DFT results

Crystal; Space group; Case; Functional; Remark; Result; measured
InY2LaO; P4/mmm, No. 123; O_i^0, 30-atom supercell, referenced to the pure elements; SevenNet-0 (machine-learned potential); -; defect formation energy -4.58 eV; -
ilmenite cobalt(II) titanate; -; -; PBEsol; -; volume 9.9 Å³/atom; volume = 10.27 Å³/atom (diffraction)
Hf3Se; I-4; -; PBEsol; -; volume 19.4 Å³/atom; -
Ga2Pd5YLa; P4/mmm, No. 123; Pb_Ga, substituted fraction x = 1/8; r2SCAN; -; density of states within about 0.4 eV of the Fermi level 0.458 states/eV per atom; -
Bi2S3; P-1; Ti substituting for Bi (site 2 of 3), 1 in 12; r2SCAN; -; "lattice constant a 4.021 Å; lattice constant b 8.843 Å; lattice constant c 11.26 Å; mean distance from the doped site to its 6 nearest neighbours 2.563 Å; change in volume per atom -2.376 %"; -
RuNiCaGe2 (100); I-4m2, No. 119; 8.0 Å thick film; r²SCAN+rVV10; -; density of states within about 0.2 eV of the Fermi level 0.464 states/eV per atom; -
InAg2; P-6m2, No. 187; V_In^0 (site 3 of 3), 48 atoms per supercell; r²SCAN+D3(BJ)-ATM+SOC; doubtful; density of states within about 0.4 eV of the Fermi level 0.242 states/eV per atom; -
FeCaB; P4/nmm, No. 129; -; r2SCAN; -; "lattice constant a 3.628 Å; lattice constant c 8.137 Å"; -